Computed values

crystal & symmetry & system & functional & remark & calculated smallest direct gap [eV] & measured \\
\hline
TaCs₃O₄ & I4̄2m & (100) slab, thickness t = 6.1 Å & HSE06 hybrid DFT & - & 3.962 & - \\
Sc₄C₂SSe & P6̄m2 & (112̄0) slab, thickness t = 3.4 Å & HSE06 hybrid DFT & - & 2.260 & - \\
Mo₂Nb₂O₁₁ & R3̄m & - & r2SCAN+D3(BJ) & - & 2.650 & - \\
CoAgRb₂Cl₆ & P3̄m1 & - & N12-SX & - & 2.794 & - \\
MoWSSe₃ & P2₁/m & nanosheet, layer number N = 1 & r2SCAN+D3(BJ) & - & 1.686 & - \\
K3InBr4 & I4/mmm & (100) surface, 6.5 Å film & HSE03 & - & 3.722 & - \\
SrBaSi & F4̄3m & (110) slab, thickness t = 13.6 Å & N12-SX & - & 0.524 & - \\
ZnLiKTe₂ & C2/m & (110) slab, thickness t = 8.3 Å & DFT (PBEsol) & - & 2.042 & - \\
GaIn₂P₂Sb & Cm & (010) slab, thickness t = 6.3 Å & HSE12s & - & 1.257 & - \\
ZrCs₂Cl₄Br₂ & C2/m & (110) slab, thickness t = 12.7 Å & HSEsol & - & 4.503 & - \\
β-NaFeO2-type lithium thioindate & - & (100) slab, thickness t = 6.9 Å & HSE06 hybrid DFT & - & 2.908 & bulk LiInS2 (Pna21): band gap 3.57 eV (298 K) \\
ScBaTe₃ & C2/m & - & TASK & - & 1.637 & - \\
MgSn5Te6 & C2/m & (010) surface, 13.2 Å film & HSE06 hybrid DFT & - & 0.989 & - \\
In₂S₂Se & R3̄m & nanosheet, 2 layers thick & rVV10 & doubtful: the cells may differ in a second way, such as a distortion that only some of them made, so their differences needn't come from the stated change & 0.948 & - \\
Pb₂SSe & I4₁/amd & - & HISS+SOC & - & 0.369 & PbS0.5Se0.5 (alloy, Fm-3m): band gap 0.33 eV (300 K) \\
strontium zinc oxide & Pnma & (100) slab, thickness t = 14.5 Å & DFT (PBEsol) & doubtful: the cells may differ in a second way, such as a distortion that only some of them made, so their differences needn't come from the stated change & 0.919 & SrZnO2 (Pnma): band gap 3.95 eV (nanostructure, optical absorption edge) \\